Calculated properties

According to DFT-PBEsol, NbWSi4 (space group Amm2) (+2.4% biaxial strain in the (010) plane) has a volume of 14.4 Å³/atom.
At the optB88-vdW level, ordered WSe1.5Te0.5 (space group P3m1) (-3% uniaxial strain along [11-20]) shows a volume of 22.4 Å³/atom.
At the RPBE level, L21 NbRu2Al shows a volume of 15.0 Å³/atom. In experiments on it, the volume is 14.43 Å³/atom (diffraction).
According to DFT-PBEsol, rutile cobalt(II) fluoride has a volume of 11.4 Å³/atom. In experiments on it, the volume is 11.68 Å³/atom (293 K, diffraction).
At the DFT-r2SCAN level, Ta2Nb3N5 (space group C2/m) shows a volume of 10.8 Å³/atom.
At the MACE-MPA-0 (machine-learned potential) level, FeRuCo3Ni3 (space group P-4m2) (-1% uniaxial strain along [100]) shows a volume of 11.5 Å³/atom.
At the DFT-PBEsol level, rutile magnesium fluoride (-2.4% biaxial strain in the (001) plane) shows a volume of 10.6 Å³/atom. Experimentally, unstrained MgF2 (P42/mnm) has a volume of 10.73 Å³/atom (diffraction).
At the PET-OMAD-S (machine-learned potential) level, NbN (space group Fm-3m) shows a volume of 10.5 Å³/atom. In experiments on it, the volume is 10.50 Å³/atom (diffraction).
At the SevenNet-l3i5 (machine-learned potential) level, Cs4InNbBr12 (space group R-3m) shows a volume of 40.7 Å³/atom.
At the DFT (LDA) level, ordered VTa0.5Nb0.5O4 (space group C2/m) shows a volume of 10.6 Å³/atom.
According to DFT-PBEsol, IrCo2 (space group I4/mcm) has a volume of 13.0 Å³/atom.
According to DFT (LDA), Na5F3Cl2 (space group R-3m) (at 3 GPa) has a volume of 14.0 Å³/atom.
According to DFT-PBE, TiSiO4 (space group P-3m1) (at 4 GPa) has a volume of 19.9 Å³/atom.
At the DFT-PBE level, Au3CuSn4 (space group C2/m) shows a volume of 22.7 Å³/atom.
According to DFT-PBEsol, wurtzite BP (space group P63mc) (at 2.5 GPa) has a volume of 11.4 Å³/atom. As measured, BP (F-43m) at ambient pressure has a volume of 11.68 Å³/atom (diffraction).
At the DFT-PBEsol level, ordered Ge0.5Si0.5O2 (space group Pc) (+0.5% uniaxial strain along [010]) shows a volume of 15.3 Å³/atom.